Simulation summary

formula & space group & system & experiment & method & remark & result \\
\hline
kesterite-type CZGS & - & substitutional Na on the Cu site (NaCu) (site 1 of 2), sublattice concentration 1/10 & undoped Cu2ZnGeS4 (I-4): band gap 2.07 eV (300 K, optical transmission) & DD-r2SCANH & - & calculated maximum gap around the Fermi energy 2.026 eV; calculated HOMO-LUMO gap 2.026 eV \\
RuCo2Ni & P-6m2 & In substituting for Ru, 1 in 9 & - & r²SCAN & - & density of electronic states g(E) within roughly 0.4 eV on either side of the Fermi level 0.968 states/eV per atom; spin polarization P close to the Fermi level -34.51 %; net μ$_{spin}$ per cell 44.13 μ_B; largest local magnetic moment (spin contribution) 2.000 μ_B \\
Sc2RhGa3 & P63/mmc & - & - & optB88-vdW & doubtful: it includes the strain energy of another functional's geometry & heat of formation -0.70 eV per atom \\
BaPtZn3 & I4mm & neutral Zn vacancy (5-fold site), 25-atom cell & - & r2SCAN+SOC & - & density of electronic states g(E) within roughly 0.4 eV on either side of the Fermi level 0.461 states/eV per atom \\
Mo$_4$C$_3$Si & Pmm2 & Ga$_{\mathrm{Si}}$, on 1 of 4 sublattice sites & - & MS-PBEl & - & density of electronic states g(E) within roughly 0.4 eV on either side of the Fermi level 0.389 states/eV per atom \\
CaYNi$_4$Si$_4$ & Cmmm & Pd$_{\mathrm{Ni}}$, on 1 of 12 sublattice sites & - & r2SCAN+rVV10 & - & density of electronic states g(E) within roughly 0.4 eV on either side of the Fermi level 0.588 states/eV per atom \\
Zr$_8$Ni$_3$Au & C222 & Cu$_{\mathrm{Ni}}$ (site 1 of 3), on 1 of 9 sublattice sites & - & r²SCAN & - & substitution energy 0.60 eV \\
Pb3Sn2S3Se2 & I4mm & (110) surface, 11.8 Å film & - & PBEsol & - & E$_{vac}$ − E$_{VBM}$ 4.23 eV \\
ordered Hf$_{0.75}$Ti$_{0.25}$S$_{0.75}$Se$_{1.25}$ & Pm & - & - & HISS & - & calculated band gap 1.24 eV \\
Ca2RuGa & R3m & - & - & r²SCAN & - & cell volume per atom 28.5 Å3/atom \\
Cd8Zn2SeS7Te2 & C2 & - & - & SevenNet-0 (machine-learned potential) & - & shear sound speed (polycrystalline) 1.683 km/s; Debye temperature from elastic constants 188.3 K \\
MgSc$_2$Ni & P4/mmm & (110)-oriented surface, 6.8 Å thick film & - & LDA & - & work function 3.52 eV \\
RaIn$_2$P$_2$ & P6$_3$/mmc & - & - & HSE06 & - & calculated maximum gap around the Fermi energy 0.467 eV; calculated HOMO-LUMO gap 0.467 eV \\
Ti$_6$C$_2$N & P4$_2$/mnm & (100)-oriented surface, 9.9 Å thick film & - & HISS & - & work function 3.04 eV \\
SrSnO$_3$ & R-3c & Si$_{\mathrm{Sn}}$, on 1 of 8 sublattice sites & undoped SrSnO3 (perovskite, Pnma): optical gap 4.06 eV & HSE06 & - & calculated maximum gap around the Fermi energy 3.375 eV; calculated HOMO-LUMO gap 3.375 eV \\
CdGePAs & Cc & - & - & PBEsol & doubtful: the gap is so narrow that the bands may be inverted & hole effective mass m$_h$* harmonically averaged over directions 0.054 m_0 \\
La$_5$Cu$_2$Bi & I4/mcm & Sn$_{\mathrm{Bi}}$, on 1 of 4 sublattice sites & - & optB88-vdW & doubtful: it includes the strain energy of another functional's geometry & substitution energy 0.31 eV \\
ZrMo2SiC4 & P3m1 & - & - & PET-OMat-S (machine-learned potential) & - & elastic constant C$_{44}$ 66.20 GPa; Voigt-Reuss-Hill Poisson ratio ν$_{VRH}$ 0.330; longitudinal acoustic velocity (polycrystalline average) 7.004 km/s; shear sound speed (polycrystalline) 3.530 km/s; Debye temperature from elastic constants 501.0 K \\
Ba6Au2Al & Fmmm & neutral Au interstitial, 27-atom cell & - & PBEsol & - & density of electronic states g(E) within roughly 0.4 eV on either side of the Fermi level 0.841 states/eV per atom \\
FeF$_2$ & C2/m & (110)-oriented surface, 6.5 Å thick film & - & HSE06 & not the ground state; doubtful: it includes the strain energy of another functional's geometry & surface energy 0.51 J/m^2 \\
NiAu & - & (001) film, about 14 Å thick, with Ag for the outermost Au & - & HSE06 & - & density of electronic states g(E) within roughly 0.2 eV on either side of the Fermi level 0.231 states/eV per atom; spin polarization P close to the Fermi level 2.59 %; largest local magnetic moment (spin contribution) 0.848 μ_B \\
CuCoCr$_4$S$_8$ & F-43m & V$_{\mathrm{S}}^{×}$ (next to 3 Cr and 1 Cu), pure-element reservoirs, 28-atom supercell & - & r²SCAN & - & defect formation energy 2.40 eV \\
Pt2B & P63/mmc & (10-11) surface, 4.9 Å film & - & HSE06 & doubtful & density of electronic states g(E) within roughly 0.2 eV on either side of the Fermi level 0.298 states/eV per atom \\
Zr$_4$Co$_3$Rh$_3$Ni$_6$ & Fmmm & - & - & PBEsol & - & density of electronic states g(E) within roughly 0.4 eV on either side of the Fermi level 0.895 states/eV per atom; spin polarization P close to the Fermi level -33.68 %; largest local magnetic moment (spin contribution) 0.974 μ_B; enthalpy of mixing ΔH$_{mix}$ from the Pmmm end members Zr$_2$Rh$_3$Ni$_3$ and Zr$_2$Co$_3$Ni$_3$ 11.13 meV per atom \\
InAlAsSb & P3m1 & - & - & CHGNet 0.3.0 (machine-learned potential) & - & cell volume per atom 29.4 Å3/atom \\
Cr$_{23}$C$_6$ & Fm-3m & Al$_{\mathrm{Cr}}$ (4-fold site), on 1 of 23 sublattice sites & - & PBEsol & - & substitution energy 0.08 eV \\
HgNO$_3$I & Pnma & Cu$_{\mathrm{i}}^{×}$, supercell of 48 atoms & - & r2SCAN+D3(BJ) & - & max. displacement of host atoms 0.762 Å \\
CaCu$_2$GaGe & Imm2 & (010)-oriented surface, 12.2 Å thick film & - & PBEsol & - & density of electronic states g(E) within roughly 0.2 eV on either side of the Fermi level 0.489 states/eV per atom \\
Mn3FeAl4 & P4/mmm & neutral Mn vacancy (next to 8 Al and 6 Mn), 32-atom cell, from the pure elements & - & MS-B86bl & doubtful: it includes the strain energy of another functional's geometry & defect formation energy 0.68 eV \\
Ta$_2$WMoO$_{11}$ & R3m & - & - & optB88-vdW & - & heat of formation -2.69 eV per atom \\
Ba$_3$SiO$_5$ & I4/mcm & Ge$_{\mathrm{Si}}$, on 1 of 8 sublattice sites & - & RS-DDH & - & calculated maximum gap around the Fermi energy 5.961 eV; calculated HOMO-LUMO gap 5.961 eV \\
YScN$_2$ & I4$_1$/amd & - & - & SevenNet-0 (machine-learned potential) & - & cell volume per atom 13.2 Å3/atom \\